Calculated properties

| formula | symmetry | system | experimental value | method | atomic volume [Å3/atom] |
|---|---|---|---|---|---|
| GaIn₂Cu₃Se₆ | C2, monoclinic | - | - | r²SCAN+rVV10 | 23.3 |
| Cd2P2O7 | C2/c | - | Cd2P2O7 (P-1): volume 12.12 Å³/atom (292 K, diffraction) | r²SCAN | 12.4 |
| Sc₄TlSe₃ | P6₃/mmc, hexagonal | - | - | r²SCAN+rVV10 | 21.3 |
| InRh₆Ti₅ | P-3m1, trigonal | - | - | r²SCAN+rVV10 | 15.0 |
| Bi₄Sb₂Se₃ | P-3m1, trigonal | - | - | HSE06+D3 | 28.3 |
| Sn₈Ga₇Pt₈Ru | F-43m, cubic | - | - | r²SCAN | 19.8 |
| Ca7Ce8Re8AuH48 | R3m | - | - | r²SCAN | 10.9 |
| N2O | Pnma | - | - | rev-vdW-DF2 | 16.0 |
| ZnTa2O6 | P42/mnm | - | ZnTa2O6 (Pbcn): volume 11.32 Å³/atom (diffraction) | r²SCAN | 11.5 |
| CuK₂AsSe₄ | Fddd, orthorhombic | - | - | r²SCAN | 28.5 |
| La2SbI2 | R-3m | - | - | r²SCAN+rVV10 | 39.1 |
| Sc₃Ge₆N₁₁ | P4bm, tetragonal | - | - | r²SCAN+rVV10 | 12.6 |
| Pa₂CCl₂ | R-3m, rhombohedral | - | - | r²SCAN+D4 | 21.7 |
| SnCd₃Li₃ | R-3m, rhombohedral | - | - | r²SCAN | 19.3 |
| rocksalt strontium selenide | - | - | volume 30.23 Å³/atom (diffraction) | HSE06 | 30.9 |
| ZnGa2GeN4 | Pmn21 | - | - | r²SCAN+rVV10 | 11.3 |
| MoY₆O₁₂ | R-3, rhombohedral | - | - | r²SCAN+rVV10 | 13.4 |
| AgFe | P4/mmm, tetragonal | - | - | r²SCAN | 14.9 |
| HfW2O8 | P2/c | - | - | HSE06 | 12.6 |
| Cu₄CaP₂ | P4₂/mnm, tetragonal | - | - | r²SCAN | 14.2 |
| Ba7CdAl16O32 | P1 | no spin | - | r²SCAN0 | 14.6 |
| Zn₄Rh₃Ni | P4/mmm, tetragonal | - | - | r²SCAN | 12.9 |
| AgAl31Sb8As24 | R3m | - | - | r²SCAN+rVV10 | 24.3 |
| dicalcium germanide | Pnma, orthorhombic | - | Ca2Ge (P63mc): volume 31.39 Å³/atom (diffraction) | r²SCAN+rVV10 | 27.4 |
| Pt2Cu | C2/m | - | - | r²SCAN | 14.2 |
| Sm3Pt8Ge3 | C2/m | - | - | r²SCAN | 18.6 |
| OsSn₇Ag₃₂Se₃₂ | Cm, monoclinic | - | - | r²SCAN+rVV10 | 24.1 |
| GaY₆S₄ | Cmcm, orthorhombic | - | - | PBEsol | 22.1 |
| Y₁₅FeO₃₂ | Cm, monoclinic | - | - | PBE0 | 12.6 |
| SrB2O4 | Pbcn | - | volume 12.26 Å³/atom (293 K, diffraction) | HSE06 | 12.4 |
| Cr₅W₄ | I4/mmm, tetragonal | - | - | LDA | 13.0 |
| CuIrHf | Imma, orthorhombic | - | - | r²SCAN | 15.4 |